{"formula": "HfPd₂Sr", "sg": "P4/mmm", "xc": "OFR2", "density of states within about 0.2 eV of the Fermi energy [states/eV per atom]": 0.587, "⟨vF⟩ [10⁵ m/s]": 4.459}
{"formula": "As₂Hg₃I₂", "sg": "C2/m", "case": "pressure: 1 GPa", "xc": "r2SCAN+D3(BJ)", "distance from mercury to the furthest atom in its first coordination sphere [Å]": 3.077, "ΔV/V0 [%]": -3.675}
{"formula": "magnesium metastannate", "sg": "P2₁/m", "case": "in the unit cell of MgGeO₃", "xc": "HSE06+D3", "minimum optical phonon frequency ω_min at the Γ point (imaginary modes negative) [1/cm]": 37.28}
{"formula": "silver aluminium sulfide", "sg": "P4̄m2", "xc": "r2SCAN", "mass density [g cm⁻³]": 3.898, "average nearest-neighbor distance [Å]": 2.344, "unit-cell parameter a [Å]": 3.730, "lattice constant c [Å]": 6.092, "average Al-site bond length (4 nearest neighbors) [Å]": 2.273, "measured": "AgAlS2 (chalcopyrite, I-42d): density 3.94 g/cm³"}
{"formula": "InGaAlSb3", "sg": "Cc", "xc": "r2SCAN", "remark": "without LO-TO splitting", "highest phonon wavenumber at q = 0 (without LO–TO splitting) [1/cm]": 311}
{"formula": "Ba₂LiO₃", "sg": "Immm", "xc": "PBEsol", "average volume per atom [Å³/atom]": 16.6}
{"formula": "beta-silicon nitride", "case": "under uniaxial strain of -1% in the [0001] direction", "xc": "r2SCAN", "average volume per atom [Å³/atom]": 10.3, "measured": "unstrained Si3N4 (P63/m): volume 10.40 Å³/atom (295 K, diffraction)"}
{"formula": "AgAsCa₂", "sg": "Fm3̄m", "xc": "PET-MAD-S 1.6 (machine-learned potential)", "E_form [eV/atom]": -0.79}
{"formula": "Be₂CdHg₂Te₅", "sg": "R3m", "xc": "HSE06", "theoretical direct gap Eg,dir [eV]": 0.893}
{"formula": "InPdTi₆", "sg": "Pm3̄", "xc": "r2SCAN", "E_form [eV/atom]": -0.25}
{"formula": "MoNbSi₄", "sg": "P4/mmm", "xc": "PBEsol", "remark": "without LO-TO splitting", "highest phonon wavenumber at q = 0 (without LO–TO splitting) [1/cm]": 401}
{"formula": "Ca₂IrLaSr", "sg": "P4/mmm", "xc": "HSE06", "E_form [eV/atom]": -0.30}